crystal & space group & case & theory & remark & highest zone-center phonon frequency [cm⁻¹] & measured \\
\hline
tetragonal LaAu2ZnGe & I-4m2 & - & DFT-PBEsol & without LO-TO splitting & 197 & - \\
monoclinic Ti2Sn2O7 & C2/m & - & DFT-r2SCAN & without LO-TO splitting & 742 & - \\
alpha-quartz GeO2 & P3121 & +3% biaxial strain in the (0001) plane, other dimensions held & r2SCAN+D3(BJ) & without LO-TO splitting & 948 & unstrained GeO2 (P3121): highest zone-centre phonon = 960 cm⁻¹ (Raman) \\
AgCuMgSnTe4 & I-4 & - & DFT-PBEsol & without LO-TO splitting & 253 & - \\
ilmenite CdSnO3 & R-3 & - & DFT-PBEsol & without LO-TO splitting & 596 & - \\
orthorhombic MgLiVO4 & Cmcm & at 10 GPa & DFT-r2SCAN & without LO-TO splitting & 953 & - \\
orthorhombic Na2GeClBr3 & Immm & - & MACE-MPA-0 (machine-learned potential) & without LO-TO splitting & 147 & - \\
tetragonal CaZnAgSi2 & I-4m2 & - & PET-OMAD-S (machine-learned potential) & without LO-TO splitting & 474 & - \\